Computed values

YScO3 (R3), neutral O vacancy (site 1 of 2), 30-atom cell by r2SCANh => calculated widest gap near the Fermi level 3.347 eV, calculated gap between filled and empty levels 1.626 eV; vs experiment: YScO3 (phase not stated): band gap 5.8 eV (film, co-sputtered on Ge)
Ga5PAs2Sb2 (I-4m2) by GW (G0W0 from r2SCAN) => calculated widest gap near the Fermi level 0.938 eV, calculated gap between filled and empty levels 0.938 eV
calcium titanate-type MgAl₂O₄, germanium substituting for magnesium, substituted fraction x = 1/6 by HSE06 => calculated widest gap near the Fermi level 4.654 eV, calculated gap between filled and empty levels 4.654 eV
Rb₂SrCdAs₂ (P4̄m2, tetragonal), neutral cadmium on the strontium site, 24-atom supercell by DD-r2SCANH => calculated widest gap near the Fermi level 1.266 eV, calculated gap between filled and empty levels 1.266 eV
CdZn₅S₆ (Cm, monoclinic) by N12-SX => calculated widest gap near the Fermi level 3.211 eV, calculated gap between filled and empty levels 3.211 eV
CeRu4P12 (Im-3) by HSE06 => calculated widest gap near the Fermi level 0.918 eV, calculated gap between filled and empty levels 0.918 eV; vs experiment: band gap 0.09 eV (filled skutterudite, resistivity)
Ba₂ZrTiO₆ (Fm3̄m, cubic), neutral interstitial titanium, 40-atom supercell by HSE06 (remark: doubtful: the moment doesn't fit the electron count, so bands are partly filled on this k-mesh) => calculated widest gap near the Fermi level 2.622 eV, calculated gap between filled and empty levels 0.000 eV, net spin moment of the cell 2.5 μB, largest spin moment on one atom 1.410 μB; vs experiment: undoped Ba2ZrTiO6 (alloy, Pm-3m): band gap 3.3 eV (diffuse reflectance)
zircon GdVO₄, cadmium substituting for gadolinium, substituted fraction x = 1/6 by HSE06 => calculated widest gap near the Fermi level 4.062 eV, calculated gap between filled and empty levels 0.000 eV, net spin moment of the cell 34 μB, largest spin moment on one atom 6.846 μB
Rb₂HgGeSe₄ (I4̄, tetragonal) by HSE06 => calculated widest gap near the Fermi level 1.929 eV, calculated gap between filled and empty levels 1.929 eV
Cs2CdPb (Cmcm) by DD-RSH-CAM => calculated widest gap near the Fermi level 0.636 eV, calculated gap between filled and empty levels 0.636 eV
monoclinic La₂SiO₅, hydrogen substituting for oxygen (site 4 of 5), substituted fraction x = 1/40 by r2SCAN0 => calculated widest gap near the Fermi level 4.973 eV, calculated gap between filled and empty levels 2.162 eV, net spin moment of the cell 1 μB, largest spin moment on one atom 0.134 μB; vs experiment: La2SiO5 (P21/c): optical gap 4.94 eV (undoped, indirect-allowed Tauc plot, diffuse reflectance)
RbMgBO₃ (P2₁3, cubic), neutral rubidium-site vacancy, 24-atom supercell by EV93 => calculated widest gap near the Fermi level 5.162 eV, calculated gap between filled and empty levels 0.000 eV
ScOBr, Lu substituting for Sc in a sheet, 1 in 8 by HSEsol => calculated widest gap near the Fermi level 4.795 eV, calculated gap between filled and empty levels 4.795 eV
Bi₄Ta₂O₁₁ (P1̄, triclinic), selenium substituting for oxygen (site 4 of 11), substituted fraction x = 1/22 by DD-r2SCANH => calculated widest gap near the Fermi level 3.912 eV, calculated gap between filled and empty levels 3.912 eV
Bi₂Sb₂S₃Se₃, tin substituting for antimony (6-fold site) in a sheet, substituted fraction x = 1/12 by HSE06 => calculated widest gap near the Fermi level 0.662 eV, net spin moment of the cell 1 μB, largest spin moment on one atom 0.244 μB
Cs₂HgI₄ (P2₁, monoclinic), tellurium substituting for iodine (site 3 of 4), substituted fraction x = 1/16 by HSE06 => calculated widest gap near the Fermi level 0.744 eV, calculated gap between filled and empty levels 0.000 eV